First-principles data

DFT-HSE06 predicts that a (110)-oriented film of Sc4Ru3Si (slab thickness of about 9 Å, indexed in the ordered cell, Ru atoms nearest the surface replaced with Ir) has a calculated E_gap of 0.00 eV.

DFT-r2SCAN gives Co3Al2Si (space group P4/mmm) a calculated E_gap of 0.00 eV.

r2SCAN+rVV10 gives tetragonal MgC2(110) surface (space group P4_2/mnm) (11.1-Å-thick slab) a calculated E_gap of 2.78 eV.

DFT-HSE06 gives tetragonal InP(100) surface (space group P4_2/mnm) (7.2-Å-thick slab) a calculated E_gap of 1.91 eV. In experiments on bulk InP (phase not stated), the band gap is 1.35 eV (direct, approximate).

DFT-HSE06 predicts that the (001) surface of Pt2Cu (space group Cmcm) (5.8 Å film) has a calculated E_gap of 0.00 eV.

HSE06+D3(BJ) predicts that trigonal SbTeBr (space group P3m1) has a calculated E_gap of 1.25 eV.

DFT-HSE06 predicts that the (010) surface of CsSnFBr2 (space group P21/m) (10.9 Å film) has a calculated E_gap of 3.14 eV.

HISS gives monoclinic HfZr3GaSi (space group C2) a calculated E_gap of 0.00 eV.

DFT-PBEsol predicts that tetragonal In2GaP2Sb (space group I-4m2) has a calculated E_gap of 0.00 eV.

DFT-PBEsol gives trigonal Pd3PtP2Te6 (space group P-3m1) a calculated E_gap of 0.00 eV.

HSE06+D3 predicts that a 2D slab of monoclinic In3GaTe2Se2 (space group Pm) (1L) has a calculated E_gap of 1.89 eV.

r2SCAN+SOC predicts that orthorhombic BaSn2Te3 (space group Pmc2_1) has a calculated E_gap of 0.69 eV.

DFT-PBEsol predicts that monoclinic CuZrF6(100) surface (space group C2/m) (8.6-Å-thick slab) has a calculated E_gap of 0.00 eV.

HSE12 predicts that monoclinic InScTl2Se4 (space group P2/m) has a calculated E_gap of 0.16 eV.

HISS predicts that tetragonal RbLi2F3(100) surface (space group I4/mmm) (5.8-Å-thick slab) has a calculated E_gap of 8.34 eV.

DFT-r2SCAN gives monoclinic SrPO3F(001) surface (space group P2_1/c) (3.4-Å-thick slab) a calculated E_gap of 5.50 eV.

DFT-r2SCAN predicts that orthorhombic HfCrP (space group Pnma) has a calculated E_gap of 0.00 eV.

HISS+SOC predicts that trigonal RbLiGeF6 (space group P312) has a calculated E_gap of 9.91 eV.

HSE12 gives rhombohedral HgZn4S3Te2(11-20) surface (space group R3m) (8.1-Å-thick slab) a calculated E_gap of 2.63 eV.

mBJ predicts that MoO3-II (space group P21/m) has a calculated E_gap of 2.58 eV. In experiments on MoO3 (orthorhombic layered, Pnma), the band gap is 3.0 eV.

HSE06+D3 gives a 2D slab of monoclinic HgTeSe2 (space group C2/m) (5-layer slab) a calculated E_gap of 1.13 eV.

optB88-vdW predicts that tetragonal CoPd3Zn4 (space group P4/mmm) has a calculated E_gap of 0.00 eV.

DFT-PBEsol gives tetragonal BaAg2Sb2(110) surface (space group P4/nmm) (4.8-Å-thick slab) a calculated E_gap of 0.00 eV.

DFT-HSE06 gives the (10-10) surface of YNiSn (space group P-62m) (18.7 Å film) a calculated E_gap of 0.00 eV.